Simulation summary

Al2NP (Pmn2_1) by PBEsol => density ρ 2.820 g/cm^3, mean NN distance 2.018 angstrom, unit-cell edge length a 3.419 angstrom, length of lattice vector b 6.197 angstrom, unit-cell parameter c 5.500 angstrom, average distance from the Al site to the atoms in its nearest-neighbour shell 1.972 angstrom
NaCa4AsO3 (P-6m2) by r2SCAN => density ρ 2.427 g/cm^3, mean NN distance 2.361 angstrom, unit-cell edge length a 7.406 angstrom, unit-cell parameter c 4.411 angstrom, average nearest-neighbor distance at the 12-coordinate Na site 3.089 angstrom
Li6CdO4 (P4_2/nmc) by PBE => density ρ 3.255 g/cm^3, mean NN distance 1.963 angstrom, unit-cell edge length a 6.824 angstrom, unit-cell parameter c 4.777 angstrom, average nearest-neighbor distance at the 4-coordinate Cd site 2.210 angstrom
Sb5Sn (R32) by PBEsol => density ρ 7.595 g/cm^3, mean NN distance 3.182 angstrom, unit-cell edge length a 5.832 angstrom, unit-cell parameter c 16.20 angstrom, average nearest-neighbor distance at the 12-coordinate Sb site 3.352 angstrom
BeCo (Pm-3m) by PBEsol => density ρ 6.691 g/cm^3, mean NN distance 2.221 angstrom, unit-cell edge length a 2.564 angstrom, average nearest-neighbor distance at the 8-coordinate Be site 2.221 angstrom [observed: density = 6.307 g/cm³ (X-ray density), a = 2.62 Å (cP2)]
rock-salt SnS (Fm-3m) by PBEsol => density ρ 5.284 g/cm^3, mean NN distance 2.872 angstrom, unit-cell edge length a 5.744 angstrom, average nearest-neighbor distance at the 6-coordinate Sn site 2.872 angstrom [observed: a = 5.8 Å (diffraction); SnS (herzenbergite, Pnma): density = 5.2 g/cm³ (from X-ray cell)]
ZnSnN2 (P-6m2) by PBE+D3(BJ) => density ρ 6.659 g/cm^3, mean NN distance 2.030 angstrom, unit-cell edge length a 3.517 angstrom, unit-cell parameter c 4.939 angstrom, average nearest-neighbor distance at the 3-coordinate Sn site 2.030 angstrom
Ti4FeIr2Cu (R-3m) by PBEsol => density ρ 10.33 g/cm^3, mean NN distance 2.596 angstrom, unit-cell edge length a 4.291 angstrom, unit-cell parameter c 21.03 angstrom, average nearest-neighbor distance at the 8-coordinate Cu site 2.649 angstrom